DFT results

zircon-type YAsO4 in I41/amd was studied in PBE, where its atomic volume equals 13.5 Å³ per atom. Experiment gives it a volume of 12.40 Å³/atom (diffraction).
Within r2SCAN, MgPb7S8 in P2/m is found to have a calculated largest energy gap near the Fermi level of 0.457 eV and a calculated energy of the lowest unoccupied state relative to the highest occupied state of 0.457 eV.
ordered In0.4Ga0.6As in Cm was studied in MACE-MPA-0+D3(BJ) (machine-learned potential), where its formation enthalpy equals -0.25 eV/atom.
the C2NbSi (11-20) surface in P3m1 (8.0 Å film) was studied in PET-OMat-S (machine-learned potential), where its E_surf equals 1.75 J/m².
ordered PbHf0.75Zr0.25S3 in Pm was studied in PET-OMAD-S+D3(BJ) (machine-learned potential), where its bulk modulus B0 equals 39 GPa.
Within PBE, the (010) surface of ZrTi5N6 in C2/m (9.2 Å film) is found to have a calculated energy gap of 0.00 eV.
Within PBE, a sheet of HfZrNbTe6 in Cm (1 layer) is found to have a DOS within ~0.2 eV of EF of 0.526 states/eV per atom.
The (001) surface of Mg3Zn2O5 in Immm (15.1 Å film) was studied in PBE+D2, where its valence band maximum below the vacuum level equals 5.72 eV.
La2PtAlSi2 in Imm2 was studied in PBE, where its atomic volume equals 22.8 Å³ per atom.
HfNiSi2 in Pmn21 was studied in SevenNet-l3i5 (machine-learned potential), where its formation enthalpy equals -0.58 eV/atom.
A (010)-oriented film of titanium monosilicide (about 13 Å thick) was studied in optB88-vdW, where its work function Φ equals 3.84 eV.
Within PBE, La substituting for Zr in ZrSiC2 in P63mc (1 in 8) is found to have a calculated energy of the lowest unoccupied state relative to the highest occupied state of 0.000 eV and a calculated largest energy gap near the Fermi level of 0.205 eV.